We ran LDA on CdCuO4Pb2 [#123] (at 3 GPa) and found that its theoretical band gap is 0.00 eV.

We ran SevenNet-0 (machine-learned potential) on ordered Cd0.5Zn2.5Sb2 [#111] and found that its formation energy is 0.07 eV per atom.

We ran GLLB-SC on B2NP [#187] (at 2 GPa) and found that its hole mass (harmonic mean over directions) is 0.097 m_e.

We ran PBEsol on L11 silver antimony telluride and found that its volume is 26.9 Å³ per atom. As measured, AgSbTe2 (P4/mmm) has a volume of 27.91 Å³/atom (293 K, diffraction).

We ran r2SCAN on HfMo2O8Ti [#10] and found that its shortest distance from O to its first shell of neighbours is 1.973 Å and its longest distance from O to its first shell of neighbours is 2.094 Å.

When Co3Cs2F12Sn [#166] is calculated with PBE+U, the formation energy is -2.69 eV per atom.

We ran PBEsol on AlGa3N2P2 [#35] (+1.2% equibiaxial strain in (001)) and found that its energy relative to the unstrained cell is 2.316 meV/atom and its mean in-plane stress, positive in tension is 2.052 GPa.

We ran LDA on Co2NiRu3 [#164] (remark: doubtful) and found that its volume is 11.7 Å³ per atom.

We ran PBE on an ultrathin sheet of SSe3Sn4Te4 (+2% equibiaxial in-plane strain) (remark: doubtful) and found that its energy relative to the unstrained cell is 6.438 meV/atom.

When an ultrathin sheet of zirconium diselenide is calculated with rev-vdW-DF2, the ionization potential is 5.63 eV.

We ran LDA+U on ordered Zr0.25Ti0.75O2 [#21] and found that its volume is 12.1 Å³ per atom.

We ran LAK on Co3Fe2Ni3 [#99] and found that its net magnetic moment is 1.72 μB per atom.

When hexagonal-diamond germanium (at 3 GPa) is calculated with GFN1-xTB (tight binding) (remark: without LO-TO splitting), the highest zone-center phonon frequency is 248 cm⁻¹. In the lab, Ge (4-layer polytype, P63/mmc) at ambient pressure shows a highest zone-centre phonon of 299 cm⁻¹ (powder, Raman).

When an ultrathin sheet of germanium selenide is calculated with LDA, the theoretical band gap is 0.84 eV.

When GeTa [#225] (in the HfGe lattice) is calculated with PBE, the density of states within about 0.2 eV of the Fermi level is 0.674 states/eV per atom, the shear modulus (Hill average) is 46.89 GPa, the Young's modulus (Hill average) is 120.6 GPa, the elastic constant C11 is 224.9 GPa, the elastic constant C12 is 28.78 GPa and the elastic constant C44 is 27.19 GPa.

We ran HSE06 on O3-NaO2Rh (+1.5% equibiaxial strain in (0001)) and found that its theoretical smallest direct gap is 3.470 eV. In the lab, unstrained NaO2Rh (R-3m) shows a band gap of 1.8 eV (298 K, UV-vis diffuse reflectance).

When AlGa2P3 [#156] (shear strain of +3.6% between the [11-20] and [1-100] directions) is calculated with PET-OMAD-S (machine-learned potential), the energy relative to the unstrained cell is 4.008 meV/atom and the shear stress is 1.749 GPa.

When ordered Hf0.5Zr0.5S2 [#10] (-1% equibiaxial strain in (100)) is calculated with PBE+D3(BJ), the hole mass (harmonic mean over directions) is 0.616 m_e, the energy relative to the unstrained cell is 2.267 meV/atom and the mean in-plane stress, positive in tension is -1.699 GPa.

We ran PBE on AsGa3Sb2 [#156] and found that its density is 5.224 g/cm³, its mean distance to the nearest neighbour is 2.591 Å, its lattice constant a is 4.279 Å, its lattice constant c is 21.16 Å and its mean distance from the Ga site to its 4 nearest neighbours is 2.630 Å.

When NbMnCoTl [F-43m] is calculated with LDA (remark: not the ground state), the density of states at the Fermi level is 0.345 states/eV per atom, the mean Fermi velocity is 1.527 10⁵ m/s and the largest spin moment on one atom is 0.000 μB.

We ran PBEsol on CuNi2 [#139] (+2% equibiaxial strain in (001)) and found that its net magnetic moment is 0.30 μB per atom.

When hexagonal GST-147 is calculated with HSE06 (remark: doubtful: the step to a band edge, which was taken from another method's bands, may not hold here), the theoretical band gap is 0.37 eV. Measurements on GeSb4Te7 (amorphous) find an optical gap of 0.5 eV (film, optical transmission).

When N3Nb2Zr [#164] is calculated with PBEsol, the density of states within about 0.2 eV of the Fermi level is 0.419 states/eV per atom.

When GeMoSi7W3 [#8] ((001) biaxial strain, ε_∥ = +2.4%, ε_⊥ = 0) is calculated with r2SCAN, the density of states within about 0.4 eV of the Fermi level is 0.131 states/eV per atom and the mean in-plane stress, positive in tension is 12.35 GPa.

When Br3Cl3Cs2Sn2 [#99] (-0.8% strain applied along the [100] axis) is calculated with PBE, the lattice constant c is 11.55 Å, the density is 3.699 g/cm³, the mean distance to the nearest neighbour is 3.068 Å, the shortest distance from Sn to its first shell of neighbours is 2.717 Å, the longest distance from Sn to its first shell of neighbours is 3.014 Å and the mean transverse strain is 0.130 %.

When ScNbC2 [R-3m] (+1% biaxial strain in the (0001) plane) is calculated with PBEsol, the strain normal to the (0001) plane is -0.621 %.

When Al2N5Sc2Y [#160] (R3m ordered phase, 10% dissimilar pairs) is calculated with WC (remark: doubtful: it includes the strain energy of another functional's geometry), the formation energy is -1.87 eV per atom.

When Cr2OSe [#166] is calculated with PBEsol, the formation energy is -0.50 eV per atom.

We ran PET-OMat-S (machine-learned potential) on GeRb2Se3 [#12] (-1.5% equibiaxial strain in (001)) and found that its energy relative to the unstrained cell is 1.246 meV/atom and its mean in-plane stress, positive in tension is -0.369 GPa.

When C5Si4Ta [#156] is calculated with GFN1-xTB (tight binding), the density of states within about 0.2 eV of the Fermi level is 0.356 states/eV per atom.

When θ-alumina ((001) biaxial strain, ε_∥ = +3%, ε_⊥ = 0) is calculated with PET-OMAD-S+D3(BJ) (machine-learned potential), the energy relative to the unstrained cell is 22.00 meV/atom and the mean in-plane stress, positive in tension is 12.03 GPa.

We ran TPSS on FeIrReTi [#99] (remark: doubtful: it includes the strain energy of another functional's geometry) and found that its formation energy is -0.08 eV per atom.